Computed values

With HSE06, we obtain for hexagonal gallium monosulfide a calculated least direct gap of 3.10 eV. Experiment gives it a smallest direct gap of 2.79 eV (powder, diffuse reflectance). With r²SCAN, we obtain for cubic vanadium(II) oxide a longitudinal speed of sound of 7.48 km/s and a Debye temperature of 617 K. In the lab, it shows a Debye temperature of 614 K.